Simulation summary

## TaNbC2 (space group P-3m1)
PET-OMAD-S (machine-learned potential) results
bulk modulus: 287 GPa

## TaTiMo (space group P3m1)
r2SCAN results
bulk modulus: 188 GPa

## rock-salt yttrium monoselenide (space group Fm-3m)
PBEsol results
bulk modulus: 88 GPa
experiment: bulk modulus 82 GPa (powder, high-pressure energy-dispersive XRD)

## ordered Ba$_{1.5}$Sr$_{0.5}$NBr (space group Pm)
PET-OMAD-S (machine-learned potential) results
bulk modulus: 40 GPa